DFT results

Compound, Space group, Case, Functional, Remark, Result, experiment
BeAu2, I4/mmm, -, GGA-PBE, -, volume 14.6 Å³/atom, -
CaMgFeH6, F-43m, -1.5% biaxial strain in the (110) plane, GGA-PBEsol, without LO-TO splitting, highest-frequency Γ mode without LO–TO splitting 1823 cm-1, -
HfTaO₄, "I4₁/a, no. 88", -, MACE-MPA-0 (machine-learned potential), -, heat of formation -3.14 eV/atom, -
ZnCd₅Te₆, "P31m, no. 157", -2% biaxial strain in the (0001) plane, HSEsol, -, calculated bandgap 1.41 eV, -
SiGe, "Cm, no. 8", -, optB88-vdW, doubtful: it includes the strain energy of another functional's geometry, heat of formation 0.04 eV/atom, -
IrNiSi₂, "Pmn2₁, no. 31", -, r²SCAN, -, longest Ir–neighbour distance in the first coordination sphere 2.896 Å, -
Ca₂V₂O₅, "Pbam, no. 55", -1.2% uniaxial strain along [100], GGA-PBE, not the ground state, volume 11.9 Å³/atom, -
PbTiO₃, "Amm2, no. 38", "+1.5% biaxial strain in the (001) plane, other dimensions held", GGA-PBE, without LO-TO splitting, highest-frequency Γ mode without LO–TO splitting 587 cm-1, "unstrained PbTiO3 (tetragonal perovskite, P4mm): highest zone-centre phonon 626.8 cm⁻¹ (ceramic, 300 K, unpolarised Raman)"
β-Sn₃N₄, -, -, GGA-PBE, doubtful: the gap is so narrow that the bands may be crossed or inverted, "calculated direct gap E_g,dir 0.105 eV", "Sn3N4 (γ, spinel, Fd-3m): band gap 1.55 eV"
WPtS4, P2/m, -, optB86b-vdW, -, density of states within about 0.2 eV of the Fermi energy 0.458 states/eV per atom, -
TaNbC₂, "P-6, no. 174", -, r²SCAN, -, volume 12.2 Å³/atom, -
La₇Co₃, "P6₃mc, no. 186", on the lattice of La7Pd3, GGA-PBE, -, avg. NN distance r_NN 2.746 Å; mean bond length between the Co site and its 6 nearest neighbours 2.950 Å, -
AlGa₂BN₄, "Cm, no. 8", at 5 GPa, GGA-PBE, -, calculated bandgap 3.00 eV, -
LuAlO₃, "Imma, no. 74", +3% shear strain between [100] and [010], PBE0@PBE, -, calculated bandgap 7.16 eV, -
CdZn₂SeTe₂, "P3m1, no. 156", -, PET-MAD-S 1.6 (machine-learned potential), -, volume 28.6 Å³/atom, -
GaInN₂, "R-3m, no. 166", -, SevenNet-l3i5 (machine-learned potential), -, heat of formation 0.20 eV/atom, -
CaMn₂B₂O₆, "I4/mcm, no. 140", -, r²SCAN, -, magnetic moment 0.00 μ_B/atom, -
Mg₇V, "I4/mmm, no. 139", -, LAK, -, density of states within about 0.4 eV of the Fermi energy 0.435 states/eV per atom; highest spin moment of any atom 2.775 Bohr magnetons, -
Hf2ZrTiO8, Pmm2, +1.5% uniaxial strain along [100], GGA-PBE, -, longest Hf–neighbour distance in the first coordination sphere 2.160 Å; average strain perpendicular to the loading direction -0.472 %, -
PbZnSeTe, "P3m1, no. 156", -, GGA-PBEsol, -, hole effective mass (harmonic mean over directions) 0.486 m_0, -
HfZr₄CN₄, "R-3m, no. 166", +1% biaxial strain in the (11-20) plane, MACE-MPA-0 (machine-learned potential), -, strain energy 3.721 meV atom⁻¹; average of the two in-plane principal stresses (tension taken as positive) 4.789 GPa, -
Mg₂Zn₃O₅, "Cm, no. 8", -, MACE-MPA-0 (machine-learned potential), -, K_0 124 GPa, -
Y₂InAlN₄, "P2/m, no. 10", -, r²SCAN, -, lowest ω_opt(Γ) (< 0 if imaginary) -90.30 cm-1, -
FeCo₃, "Pm-3m, no. 221", -, EAM (force field), -, isotropic aggregate V_P 5.158 km/s; transverse wave speed c_T in a polycrystalline solid 2.425 km/s; Debye temperature Θ_D from the average sound velocity 362.5 K, -